DFT results

Measurements on Ge (P43212) find a volume of 20.45 Å³/atom (diffraction). At the GFN1-xTB (tight binding) level, germanium (Ge) (space group P4$_3$2$_1$2) shows a volume of 22.4 Å³/atom. At the MACE-MPA-0+D3(BJ) (machine-learned potential) level, Hf$_2$ScNaO$_6$ (space group Amm2) shows a volume of 13.6 Å³/atom. According to GFN1-xTB (tight binding), ordered CoGe$_{0.25}$Si$_{0.75}$ (space group R3) (at 3 GPa) has a volume of 11.4 Å³/atom. At the r2SCAN level, Zr2GeSiO8 (space group Imm2) shows a volume of 10.7 Å³/atom. In the lab, unstrained MgO (Fm-3m) shows a volume of 9.35 Å³/atom (300 K, diffraction). According to rigid-ion Morse (force field), wurtzite magnesia (-2.4% uniaxial strain along [1-100]) has a volume of 12.0 Å³/atom. At the GFN1-xTB (tight binding) level, Ga$_3$NO$_3$ (space group P6$_3$/m) (-2.4% biaxial strain in the (10-10) plane) shows a volume of 13.7 Å³/atom. According to PET-MAD-S 1.6 (machine-learned potential), ordered NaMg$_{0.5}$Hg$_{0.5}$ (space group P6$_3$/mmc) has a volume of 26.8 Å³/atom. According to PBEsol, Ni$_8$CO (space group P4/mmm) (spins ferromagnetic) has a volume of 10.1 Å³/atom. At the PET-OMAD-S (machine-learned potential) level, MoTiH (space group Cm) (-1% uniaxial strain along [001]) shows a volume of 11.0 Å³/atom. According to PET-OMat-S (machine-learned potential), Al$_2$NiRu (space group P4/mmm) (+1.2% uniaxial strain along [001]) has a volume of 12.9 Å³/atom. In the lab, CaTe (Fm-3m) shows a volume of 31.93 Å³/atom (diffraction). According to LDA, rock-salt calcium monotelluride has a volume of 30.1 Å³/atom. At the PET-OMat-S (machine-learned potential) level, Ga$_3$PAsSb (space group Imm2) shows a volume of 24.8 Å³/atom. At the PET-OMat-S (machine-learned potential) level, RuCo3GeSi3 (space group R3) shows a volume of 11.9 Å³/atom. According to rev-vdW-DF2, GaIn$_2$SeS$_3$ (space group P3m1) (+4.5% uniaxial strain along [11-20]) has a volume of 25.3 Å³/atom. According to SevenNet-l3i5 (machine-learned potential), ReK$_2$F$_4$Cl$_2$ (space group P4/mmm) (at 4.5 GPa) has a volume of 17.8 Å³/atom. At the MACE-MPA-0 (machine-learned potential) level, Zn$_7$S$_6$Se (space group Imm2) (-1% biaxial strain in the (001) plane) shows a volume of 20.5 Å³/atom.